Calculated properties

orthorhombic TlCaBr3 (thallium calcium bromide) [Pnma, No. 62] | r2SCAN | volume: 33.7 Å³ per atom
LiEu2SbO6 [R3] | r2SCAN | volume: 12.5 Å³ per atom
hexagonal AuBa5Sb3 [P6_3/mcm, No. 193] | r2SCAN | volume: 39.5 Å³ per atom
hexagonal GaBaGe [P-6m2, No. 187] | r2SCAN+rVV10 | volume: 27.2 Å³ per atom
cubic Os3Zr [Pm-3m, No. 221] | r2SCAN | volume: 15.6 Å³ per atom
rhombohedral Li2SiTeO6 [R3, No. 146] | r2SCAN+rVV10 | volume: 8.7 Å³ per atom
rhombohedral ScAu3Cl6 [R-3c, No. 167] | r2SCAN+rVV10 | volume: 23.7 Å³ per atom
orthorhombic SbSI (antimony sulfoiodide) [Pnma, No. 62] | HSE06+D3 | volume: 27.8 Å³ per atom; vs measured: volume = 29.49 Å³/atom (diffraction)
TiBeSi [Pnma] | r2SCAN | volume: 12.3 Å³ per atom
orthorhombic K2Si2O5 (potassium disilicate) [Cccm, No. 66] | r2SCAN | volume: 16.6 Å³ per atom; vs measured: K2Si2O5 (Cc): volume = 15.15 Å³/atom (150 K, diffraction)
trigonal Co2Fe6Ti3Y [P3m1, No. 156] | r2SCAN | volume: 14.0 Å³ per atom
beta-silver bismuth selenide | r2SCAN+D4 | volume: 24.5 Å³ per atom; vs measured: volume = 24.77 Å³/atom (diffraction)
trigonal Be2MgAs2 [P-3m1, No. 164] | PBE | volume: 16.1 Å³ per atom
cubic SiO2 (silica) [Pn-3m, No. 224] | r2SCAN0 | volume: 8.8 Å³ per atom; vs measured: SiO2 (P3121): volume = 12.62 Å³/atom (diffraction)
B2 cesium bromide | r2SCAN | volume: 40.4 Å³ per atom
TlBa2SbO6 [P-3m1] | r2SCAN | volume: 15.5 Å³ per atom
tetragonal MoZr4Si3 [I4/mcm, No. 140] | r2SCAN | volume: 17.8 Å³ per atom
RbLaSi(CN2)4 [I-4] | r2SCAN | volume: 16.6 Å³ per atom
MnTi4(PO4)6 [R-3] | r2SCAN+U | volume: 12.8 Å³ per atom
monoclinic HgRbS [C2/c, No. 15] | r2SCAN+rVV10 | volume: 34.9 Å³ per atom
tetragonal Zn5Au8Pd2Zr5 [I4/mmm, No. 139] | PBE | volume: 17.9 Å³ per atom
Sr4OsO6Cl [P4/mmm] | r2SCAN+rVV10 | volume: 18.3 Å³ per atom
rhombohedral Cd3CuRbS4 [R3m, No. 160] | r2SCAN | volume: 24.4 Å³ per atom
(AsH2Cl)(PH2Cl) [P1] | r2SCAN+D4 | volume: 17.4 Å³ per atom
ScNbO4 [I41/a] | r2SCAN | volume: 10.9 Å³ per atom
rhombohedral Sn4Zn3Y4 [R3m, No. 160], no spin | r2SCAN | volume: 24.4 Å³ per atom
monoclinic Rh2SrAs2 [P2_1/c, No. 14] | r2SCAN | volume: 20.2 Å³ per atom
rhombohedral VNa3O3Se [R3c, No. 161] | r2SCAN | volume: 16.6 Å³ per atom
monoclinic ThFeBr6 [C2/c, No. 15] | r2SCAN+U | volume: 34.8 Å³ per atom
monoclinic TiNiNa2O4 [P2/m, No. 10] | r2SCAN | volume: 10.4 Å³ per atom
rhombohedral V2Ag6O7 [R-3, No. 148] | r2SCAN+rVV10 | volume: 14.9 Å³ per atom
CsFe2Te3 [Cmcm] | r2SCAN+rVV10 | volume: 32.7 Å³ per atom